Computed values

With DFT-PBEsol, we obtain for barium tellurite (BaTeO3) in P21/m (remark: without LO-TO splitting) a highest-frequency Γ mode without LO–TO splitting of 728 cm⁻¹. Experimentally, it has a highest zone-centre phonon of 750 cm⁻¹ (infrared absorption).
With PET-OMat-S (machine-learned potential), we obtain for Hg2SSe in P3m1 (remark: without LO-TO splitting) a highest-frequency Γ mode without LO–TO splitting of 223 cm⁻¹.
With DFT-PBE, we obtain for dicesium tin hexaiodide (Cs2SnI6) in Fm-3m (remark: without LO-TO splitting) a highest-frequency Γ mode without LO–TO splitting of 151 cm⁻¹.
With DFT-r2SCAN, we obtain for rock-salt lanthanum monoarsenide in Fm-3m (ε_[110] = +1.5%, uniaxial) (remark: without LO-TO splitting) a highest-frequency Γ mode without LO–TO splitting of 125 cm⁻¹.
With MACE-MPA-0 (machine-learned potential), we obtain for Co3Te4 in Fd-3m (remark: without LO-TO splitting) a highest-frequency Γ mode without LO–TO splitting of 234 cm⁻¹.
Calculations on Cu2HgCl4 in I-42m with DFT-PBEsol (remark: without LO-TO splitting) yield a highest-frequency Γ mode without LO–TO splitting of 249 cm⁻¹.
With PET-MAD-S 1.6 (machine-learned potential), we obtain for Al2AsSb in R3m (ε_[11-20] = -2%, uniaxial) (remark: without LO-TO splitting) a highest-frequency Γ mode without LO–TO splitting of 355 cm⁻¹.
Calculations on SnSi2 in I-4m2 with DFT-r2SCAN (remark: without LO-TO splitting) yield a highest-frequency Γ mode without LO–TO splitting of 444 cm⁻¹.
Calculations on MgZn5Te6 in R3 with MACE-MPA-0 (machine-learned potential) (remark: without LO-TO splitting) yield a highest-frequency Γ mode without LO–TO splitting of 239 cm⁻¹.
Calculations on Ta2CS in Amm2 with MACE-MPA-0 (machine-learned potential) (remark: without LO-TO splitting) yield a highest-frequency Γ mode without LO–TO splitting of 559 cm⁻¹.
With DFT-PBEsol, we obtain for cubic perovskite potassium metaniobate (-2% biaxial strain parallel to (001)) (remark: without LO-TO splitting) a highest-frequency Γ mode without LO–TO splitting of 551 cm⁻¹. In experiments on unstrained KNbO3 (cubic, Pm-3m), the highest zone-centre phonon is 815 cm⁻¹ (1180 K, LO3 mode, IR reflectance).
With PET-MAD-S 1.6 (machine-learned potential), we obtain for MoAg in Cmmm (+0.75% shear strain between [010] and [100]) (remark: without LO-TO splitting) a highest-frequency Γ mode without LO–TO splitting of 183 cm⁻¹.
With EAM (force field), we obtain for ZrW2 in Fd-3m (-2.4% biaxial strain parallel to (001)) (remark: without LO-TO splitting) a highest-frequency Γ mode without LO–TO splitting of 276 cm⁻¹.
With DFT-PBE, we obtain for B1 lead monosulfide (remark: doubtful; without LO-TO splitting) a highest-frequency Γ mode without LO–TO splitting of 36 cm⁻¹. When it is measured, the highest zone-centre phonon is 65.04 cm⁻¹ (300 K, zone-centre TO phonon).
With SevenNet-l3i5 (machine-learned potential), we obtain for aluminum orthoniobate (AlNbO4) in I41/a (remark: without LO-TO splitting) a highest-frequency Γ mode without LO–TO splitting of 766 cm⁻¹.
Calculations on CrTiCN in R3m with PET-OMat-S (machine-learned potential) (remark: without LO-TO splitting) yield a highest-frequency Γ mode without LO–TO splitting of 667 cm⁻¹.